Calculated properties

compound, space group, system, functional, result, experimental value
LaTa3O6, #71, -, DFT-r2SCAN, total magnetic moment per atom 0.00 μ_B/atom, -
Sr3FeO5, #71, -, r²SCAN+U, density 5.15 g cm⁻³; energy above the lowest-energy combination of other phases 87 meV/atom; density of states at the Fermi level 0.30 per eV per atom, -
CrO2, #205, -, DFT-r2SCAN, total magnetic moment per atom 0.67 μ_B/atom, "CrO2 (rutile, P42/mnm): saturation moment per atom 0.67 μB (0 K)"
KFeO2, #63, -, r²SCAN+U, density 3.55 g cm⁻³; energy above the lowest-energy combination of other phases 9 meV/atom, -
Pt2CdZn, #123, -, DFT-r2SCAN, volume 15.6 A^3/atom, volume 15.22 Å³/atom (diffraction)
BaPt, #63, -, DFT-PBE, total magnetic moment per atom 0.00 μ_B/atom, -
K2CoGaO4, #5, element: Co, PBEsol+U+V, average U value from linear response theory 7.04 eV; average metal–ligand intersite Hubbard V from linear response 1.56 eV; d character of the VBM (PBEsol+U+V) 17 %, -
Ra4Pa2O9, #176, no spin, DFT-r2SCAN, volume 21.3 A^3/atom, -